Computed values

Crystal	Symmetry	Case	Method	Remark	Result	experiment
KTlPb2Br6	R3	-	sX-LDA	-	theoretical direct gap E_g,dir 2.877 eV; 50th-percentile optical transition energy 5.805 eV	-
ordered GeS1.5Se0.5	-	nanosheet	HSEsol	-	theoretical direct gap E_g,dir 1.007 eV	-
beta-gallium selenide	P63/mmc	ε = +1% along [0001], all other strain components zero	rev-vdW-DF2	-	theoretical direct gap E_g,dir 0.768 eV	unstrained GaSe (P63/mmc): smallest direct gap = 1.97 eV (powder, diffuse reflectance)
C8H6Se2	P21/c	at 4 GPa	B1WC	-	theoretical direct gap E_g,dir 3.297 eV	-
RbYbS2	P63/mmc	-	DD-PBE0	4f levels left out	theoretical direct gap E_g,dir 4.544 eV	-
InSeCl7	P1	at 2 GPa	r²SCAN0	-	theoretical direct gap E_g,dir 5.119 eV	-
Ca2YSbO6	Fm-3m	-	GW (G₀W₀@r²SCAN)	-	theoretical direct gap E_g,dir 5.269 eV; 50th-percentile optical transition energy 10.53 eV	-
Pb6Zn4Se4TeS5	Pm	keeping the Pb6Sn4Se4TeS5 lattice	r²SCAN	-	theoretical direct gap E_g,dir 1.143 eV	-